MgZnO₂ (R-3m), (0001) biaxial strain, ε = +2%
functional: revPBE+D3(BJ)
hole effective mass (harmonic mean over directions): 1.212 m₀
energy relative to the unstrained structure: 7.339 meV atom⁻¹

Ag₃Cu₃Sn₂ (Pmm2), (100) biaxial strain, ε = +1.5%
functional: DFT-PBE
density of electronic states g(E) within roughly 0.2 eV on either side of the Fermi level: 0.299 states/eV per atom
direction-averaged in-plane stress σ_ip (positive for tension): 0.946 GPa

Mn₂RuCo (Pmmm)
functional: DFT (LDA)
density of electronic states g(E) within roughly 0.2 eV on either side of the Fermi level: 1.714 states/eV per atom
average v_F: 2.459 10⁵ m/s
spin polarization around the Fermi energy: 4.86 %
largest local spin magnetic moment μ_spin: 1.703 μ_B

ZrTi₃O₈ (C222)
functional: PET-OMat-S+D3(BJ) (machine-learned potential)
mean atomic volume: 12 Å³/atom

Zr₃Si₃N₈ (C2), at 8 GPa
functional: DFT (r2SCAN)
length of lattice vector a: 9.157 Å
lattice parameter b: 7.302 Å
length of lattice vector c: 6.623 Å
calculated density: 4.890 g/cc
average nearest-neighbor distance: 1.785 Å
shortest N nearest-neighbour distance: 1.690 Å

SnSi₂ (P-3m1), in the unit cell of GeSi₂
functional: DFT-PBEsol
density of electronic states g(E) within roughly 0.2 eV on either side of the Fermi level: 0.245 states/eV per atom

ZrWC₂ (P-6m2)
functional: DFT-PBEsol
length of lattice vector a: 3.038 Å
length of lattice vector c: 5.783 Å
calculated density: 10.74 g/cc
average nearest-neighbor distance: 2.233 Å
shortest Zr nearest-neighbour distance: 2.360 Å
distance from zirconium to the furthest atom in its first coordination sphere: 2.360 Å

Li₃Hg (Pm-3m), in the unit cell of Ag₃Hg
functional: MACE-MPA-0 (machine-learned potential)
Voigt–Reuss–Hill shear modulus: 10.34 GPa
VRH-averaged elastic modulus E: 26.21 GPa
elastic modulus C11: 25.03 GPa
elastic modulus C12: 15.64 GPa
elastic modulus C44: 17.40 GPa
ν_H: 0.267

MoPtNi (Imm2)
functional: DFT-PBE
remark: doubtful: it includes the strain energy of another functional's geometry
formation energy per atom: -0.2 eV per atom

AuInBr₄ (C2/m)
functional: PBE+D3(BJ)
mean atomic volume: 29 Å³/atom

GdYN2 (P-6m2), at 5 GPa
functional: DFT (r2SCAN)
largest local spin magnetic moment μ_spin: 6.764 μ_B

WMo (R-3m)
functional: DFT-PBE
mean atomic volume: 16 Å³/atom

SnCSi₆ (R3m), (0001) biaxial strain, ε = +1.5%
functional: DFT (r2SCAN)
remark: doubtful
density of electronic states g(E) within roughly 0.2 eV on either side of the Fermi level: 0.056 states/eV per atom

PtPdNi₂Si₄ (Pm)
functional: optB86b-vdW
remark: doubtful: it includes the strain energy of another functional's geometry
formation energy per atom: -0.5 eV per atom

strontium titanate (I4/mcm), in the unit cell of SrSnO₃
functional: DFT-PBEsol
calculated energy gap: 1.6 eV
experiment: unstrained SrTiO3 (perovskite, I4/mcm): band gap 3.22 eV (single crystal, 8 K, photoluminescence)

wurtzite aluminum antimonide
functional: AM05
mean atomic volume: 29 Å³/atom
experiment: AlSb (F-43m): volume 28.86 Å³/atom (diffraction)

TiMnCuAs (I41/amd)
functional: DFT-PBE
largest local spin magnetic moment μ_spin: 2.900 μ_B

NbWMo₂Se₈ (Imm2)
functional: optB88-vdW
mean atomic volume: 22 Å³/atom

PtNiGeSi (Pm)
functional: PET-OMat-S (machine-learned potential)
wavenumber of the lowest-lying optical phonon at the Brillouin zone centre (negative if imaginary): 77.03 cm⁻¹

NdRuO₃ (Pm-3m)
functional: DFT-PBE
density of electronic states g(E) within roughly 0.2 eV on either side of the Fermi level: 1.817 states/eV per atom
spin polarization around the Fermi energy: 46.51 %
largest local spin magnetic moment μ_spin: 3.178 μ_B

BaFe₂Ge₂O₈ (P-3c1)
functional: PBE+U
magnetic moment: 0.0 μB/atom

NiAgCu₄ (R-3m)
functional: MACE-MPA-0 (machine-learned potential)
elastic modulus C11: 61.40 GPa
elastic modulus C12: 87.36 GPa
elastic modulus C13: 81.04 GPa
elastic modulus C33: 127.2 GPa
elastic modulus C44: 49.57 GPa

carbon, 2D sheet, -1.5% uniaxial strain along the shortest lattice vector
functional: PET-MAD-S 1.6 (machine-learned potential)
remark: without LO-TO splitting
ω_max(Γ): 1399 cm⁻¹

YAlB₂N₄ (P3m1)
functional: rev-vdW-DF2
mean atomic volume: 9 Å³/atom

Hf₂ZrTiO₈ (Pmm2), (001) biaxial strain, ε = -1%
functional: DFT-PBEsol
mean atomic volume: 19 Å³/atom

CaMgOS (P2₁/m), ordered Pm structure with 50% unlike-atom pairs
functional: MACE-MPA-0+D3(BJ) (machine-learned potential)
mean atomic volume: 15 Å³/atom

CuAu-ordered GaAlAs₂, (001) biaxial strain, ε = -1.5%
functional: PBEsol+D3
hole effective mass (harmonic mean over directions): 0.135 m₀

YAlSe₃ (R-3c)
functional: PW91
remark: doubtful: it includes the strain energy of another functional's geometry
total energy with respect to the Imma structure: 25.05 meV atom⁻¹

Ga₂AlP₃ (P3m1), in the unit cell of In₂AlP₃
functional: DFT-PBE
calculated energy gap: 0.7 eV

NbNO (I41md)
functional: PBE0@PBE
calculated direct gap E_g,dir: 3.436 eV
experiment: NbNO (P21/c): band gap 2.1 eV (film)

AgCuAl2 (P-6m2), -1% biaxial strain in the (0001) plane
functional: PET-MAD-S 1.6 (machine-learned potential)
wavenumber of the lowest-lying optical phonon at the Brillouin zone centre (negative if imaginary): 66.02 cm⁻¹

GeSb2Se2Te2, sheet, +2% uniaxial strain in its plane, at right angles to a shortest lattice vector
functional: DFT (r2SCAN)
remark: doubtful
IP: 4.5 eV